Calculated properties

[HSE06@PBE] Sr2Bi2O5 (P21/c): computed minimum direct band gap = 3.176 eV
[LDA] GaAlN2 (P3m1): computed minimum direct band gap = 3.145 eV
[PBEsol] Cd3SeTe2 (Imm2): computed minimum direct band gap = 0.471 eV
[WC] Tl2CdSnTe4 (I-42m), on the lattice of Tl2CdGeTe4: computed minimum direct band gap = 0.373 eV
[r2SCAN] LiBO2 (P21/c), -1.5% biaxial strain in the (001) plane: computed minimum direct band gap = 6.122 eV; vs expt.: unstrained LiBO2 (P21/c): optical gap 7.56 eV (vacuum-UV transmission cutoff)
[HSE06] LaLuSc2O6 (P-3m1), under biaxial strain of +1% in the (0001) plane, other dimensions fixed: computed minimum direct band gap = 4.813 eV
[HSE06@PBE] CdSn3Mg2O6 (P4mm): computed minimum direct band gap = 2.039 eV
[HSE06@PBE] stannic oxide (SnO2) (Fd-3m): computed minimum direct band gap = 3.524 eV; vs expt.: SnO2 (rutile, P42/mnm): band gap 3.7 eV
[HSE06@PBE] Zn4S3Se (P3m1): computed minimum direct band gap = 2.470 eV
[PBEsol] LaInSeTe (R3m): computed minimum direct band gap = 1.367 eV
[r2SCANh] Ca3AsSb (Pm-3m), constrained to the Ca3AsBi lattice: computed minimum direct band gap = 1.403 eV
[r2SCAN+rVV10] Ba2ZrSnO6 (P4/mmm): computed minimum direct band gap = 2.908 eV; vs expt.: BaZr0.5Sn0.5O3 (alloy, Pm-3m): band gap 4.2 eV (UV-vis diffuse reflectance at room temperature)